Calculations on triclinic AgMnF6 (silver manganese fluoride) (space group P-1, triclinic) with r2SCAN+U yield an enthalpy of formation of -2.08 eV/atom. Calculations on rhombohedral RbHoO2 (rubidium holmium oxide) (space group R-3m, rhombohedral) with r2SCAN yield an enthalpy of formation of -3.00 eV/atom. With r2SCAN, we obtain for trigonal Nd2O2S (space group P-3m1, trigonal) an enthalpy of formation of -3.38 eV/atom. Experiment gives Nd2O2S (P-3m1) a formation enthalpy of -1734 kJ/mol (powder, average of compiled experimental values). With r2SCAN+rVV10, we obtain for α-NaFeO2-type KBiSe2 an enthalpy of formation of -0.93 eV/atom. Calculations on pyrochlore Nd2Pt2O7 with r2SCAN yield an enthalpy of formation of -2.12 eV/atom. With r2SCAN+rVV10, we obtain for monoclinic Cu3(SeO3)2Cl2 (space group C2/m, monoclinic) an enthalpy of formation of -0.82 eV/atom. With r2SCAN+rVV10, we obtain for orthorhombic Ca2MgSbAs (space group Cmc21, orthorhombic) an enthalpy of formation of -1.17 eV/atom. With r2SCAN+rVV10, we obtain for triclinic As2Te3O11 (space group P-1, triclinic) an enthalpy of formation of -1.20 eV/atom. With r2SCAN, we obtain for Ag6SiO4(SeO4) (space group I41/amd) an enthalpy of formation of -0.87 eV/atom. With r2SCAN, we obtain for AgCuPtO4 (space group C2/m) an enthalpy of formation of -0.55 eV/atom. Calculations on Rb2Mg(H2P2O7)2·2H2O (space group P-1) with r2SCAN yield an enthalpy of formation of -1.98 eV/atom. Calculations on monoclinic MgBe2Se3 (magnesium beryllium selenide) (space group Cc, monoclinic) with r2SCAN yield an enthalpy of formation of -1.07 eV/atom.